First-principles data

Ga2BPAs2 (Imm2) / PET-OMat-S (machine-learned potential) / volume 19.1 Å^3/atom
B2 NiTi, at p = 16 GPa / DFT (PBEsol) / volume 12.1 Å^3/atom; vs observed: NiTi (P21/m) at ambient pressure: volume 13.73 Å³/atom (diffraction)
RuW3Ni2Ag2Al8 (Fmmm) / r2SCAN+rVV10 / volume 14.2 Å^3/atom
UK2F6 (P-62m, #189) / HSE06 hybrid DFT / volume 15.6 Å^3/atom; vs observed: volume 15.49 Å³/atom (diffraction)
CsCl-type CsBr (Pm-3m), -1.6% biaxial strain in the (110) plane / HSE06 hybrid DFT / volume 40.6 Å^3/atom
cesium lithium zirconium fluoride CsLiZrF<sub>6</sub> (#149), -3% equibiaxial strain in (0001) / PET-MAD-S 1.6 (machine-learned potential) / volume 17.9 Å^3/atom
Pt<sub>3</sub>SSe<sub>3</sub>Te<sub>2</sub> (#8) / PET-OMat-S (machine-learned potential) (remark: doubtful: it relaxed to a cell whose proportions differ from the given one's by over 8%) / volume 23.2 Å^3/atom
Ni<sub>4</sub>Sn<sub>3</sub>In intermetallic (#8) / WC / volume 16.8 Å^3/atom
Mn<sub>3</sub>CoNi<sub>4</sub> intermetallic (#123) / DFT (PBEsol) / volume 10.5 Å^3/atom
CrFe<sub>5</sub>Al<sub>2</sub> intermetallic (#139), +1.2% [001] uniaxial strain / DFT-LDA / volume 10.6 Å^3/atom
tin sulfide SnS (#11), -1% equibiaxial strain in (001) / rev-vdW-DF2 / volume 23.9 Å^3/atom; vs observed: unstrained SnS (Pnma): volume 24.54 Å³/atom (diffraction)
barium zinc silicide BaZn<sub>2</sub>Si (#160) / HSEsol / volume 23.5 Å^3/atom